Computed values

Within r2SCAN+D4, wurtzite AlN (space group P6$_{3}$mc) (at 3 GPa) is found to have a mean atomic volume of 10 Å^3/atom. As measured, AlN (P63mc) at ambient pressure has a volume of 10.43 Å³/atom (diffraction). Within PBE+U, monoclinic Rb$_{2}$Fe$_{2}$Ta$_{4}$O$_{13}$ (space group C2/m) is found to have a mean atomic volume of 15 Å^3/atom. zinc-blende CdSe (space group F$\bar{4}$3m) (at 4 GPa) was studied in PBEsol, where its mean atomic volume equals 26 Å^3/atom. In experiments on CdSe (P63mc) at ambient pressure, the volume is 28.05 Å³/atom (diffraction). Within r²SCAN, Co3Sn3Si (space group Cm) is found to have a mean atomic volume of 17 Å^3/atom.